Calculated properties

Within PET-OMat-S+D3(BJ) (machine-learned potential), KH2N [#138] is found to have a formation energy of -0.47 eV atom⁻¹. Measurements on KH2N (P21/m) find a formation enthalpy of -129 kJ/mol (298 K).
Within r2SCAN, MnP-type PdSi [#62] is found to have a DOS near EF (about ±0.2 eV) of 0.270 states/eV per atom.
HfZr2TiO8 [Cmm2] was studied in PBE, where its formation energy equals -3.30 eV atom⁻¹.
Within RPBE, a (0001)-oriented hcp Gd surface (8.5-Å-thick slab) (remark: doubtful: it includes the strain energy of another functional's geometry) is found to have a γ_surf of 0.77 J/m2.
Within PBEsol, a neutral Cu-on-Au antisite in AuCuAl4 [I422] (24-atom cell, from the pure elements) is found to have a formation energy E_f of 0.27 eV.
a (010)-oriented CoScSi surface [#62] (7.9-Å-thick slab) was studied in PBE, where its DOS near EF (about ±0.2 eV) equals 0.894 states/eV per atom.
Pb substituting for Ta (3-fold site) in Ta2NbN3 [P-6] (1 in 12) was studied in PBEsol, where its substitution energy E_sub equals 5.45 eV.
An Al-on-Ni substitution (Al_Ni) in Ni3ZnO4 [#166] (1/12 substitution) was studied in r2SCAN (remark: doubtful: the moment doesn't fit the electron count, so bands are partly filled on this k-mesh), where its total spin moment ms of the cell equals 1.462 Bohr magnetons and its maximum local spin moment equals 1.555 Bohr magnetons.
Within PBEsol, MoWTaP3 [#8] is found to have a formation energy of -0.75 eV atom⁻¹.
Within PBEsol, La3In4Ga [I4/mcm] is found to have a formation energy of -0.57 eV atom⁻¹.
a (100)-oriented FeCo surface [#65] (8.5-Å-thick slab) was studied in PBE, where its average distance from each atom to its closest neighbor equals 2.398 angstrom, its slab thickness d between the centres of the outermost atoms equals 7.008 angstrom and its shortest interatomic distance equals 2.370 angstrom.
Within PBEsol, the (001) surface of LiSbS2 [C2/c] (5.5 Å film) is found to have a calculated band gap of 0.69 eV.
Within PBE+D3, a neutral monovacancy (V_Te) (site 2 of 2) in Te [#5] (-2% biaxial (11-20) strain, 24-atom supercell, elemental reference states) (remark: doubtful: it includes the strain energy of another functional's geometry) is found to have a formation energy E_f of 0.73 eV.
TaNbN2 [P-3m1] was studied in optB88-vdW, where its DOS near EF (about ±0.4 eV) equals 0.181 states/eV per atom.
Within PBE+D3(BJ), a sheet of Hf3SSe3Te2 [Cm] (2 layers) is found to have an energy of cleavage of 0.45 J/m2.
A Ga-on-Sn substitution (Ga_Sn) in SnKAs [#186] (1/8 substitution) was studied in r2SCAN, where its lattice parameter along the a axis equals 4.141 angstrom, its c-axis lattice parameter equals 12.64 angstrom, its ⟨d⟩ from the doped site to its 3 NNs equals 2.533 angstrom and its volume change per atom equals -1.211 %.
The (100) surface of Sr2ZrTiO6 [I4/m] (8.4 Å film) was studied in PBEsol, where its ionization potential equals 6.09 eV.
a (100)-oriented Si5C surface [#119] (H-passivated thin film, t = 3.6 Å) was studied in PBE (remark: doubtful: it includes the strain energy of another functional's geometry), where its surface energy referenced to the bulk and molecular H2 equals -0.271 J/m2.
A neutral Te vacancy in Zn3SSeTe [P3m1] (24-atom cell, from the pure elements) was studied in PBE, where its formation energy E_f equals 2.57 eV.
Within WC, Ga substituting for In in LuAu2In [Fm-3m] (1 in 8) is found to have a DOS near EF (about ±0.4 eV) of 0.372 states/eV per atom.
Within PBEsol, a (110)-oriented NiRu surface [#123] (10.9-Å-thick slab) is found to have a DOS near EF (about ±0.2 eV) of 1.502 states/eV per atom.
Within PBEsol, a (11-20)-oriented CoPdO2 delafossite surface (7.0-Å-thick slab) is found to have a work function of 4.60 eV. Experiment gives CoPdO2 (R-3m) a work function of 7.8 eV (single crystal, (0001) face, scanning tunnelling microscopy).
Within PBE, Fe4Co3Ni [P4/mmm] is found to have a formation energy of -0.03 eV atom⁻¹.
Within PBEsol, a (11-20) slab of AlB2 (thickness ≈ 8 Å) is found to have a calculated band gap of 0.00 eV.
a (10-10)-oriented Cd6S3TeSe2 surface [#157] (13.0-Å-thick slab) was studied in r2SCAN (remark: doubtful: it includes the strain energy of another functional's geometry), where its γ_surf equals 0.33 J/m2.
a (010)-oriented WSiGe surface [#59] (8.1-Å-thick slab) was studied in r2SCAN (remark: doubtful: it includes the strain energy of another functional's geometry), where its γ_surf equals 2.02 J/m2.
Within PBE, Ga4Al2N5P [P3m1] is found to have a DOS near EF (about ±0.4 eV) of 0.047 states/eV per atom.
Within RPBE, Ti4PbCaBa2O12 [#107] (remark: doubtful: it includes the strain energy of another functional's geometry) is found to have a formation energy of -2.65 eV atom⁻¹.
The (10-10) surface of Ni2P [P-62m] (15.1 Å film) was studied in LDA, where its DOS near EF (about ±0.2 eV) equals 0.580 states/eV per atom.
AlGaN2 [#156] was studied in vdW-DF (remark: doubtful: it includes the strain energy of another functional's geometry), where its formation energy equals -1.10 eV atom⁻¹.
zinc-blende InP [F-43m] was studied in GFN1-xTB (tight binding), where its highest zone-center phonon frequency of the computed cell equals 330.4 cm⁻¹.
The (11-20) surface of InAl2N3 [P3m1] (9.8 Å film) was studied in PBE, where its ionization potential equals 5.21 eV.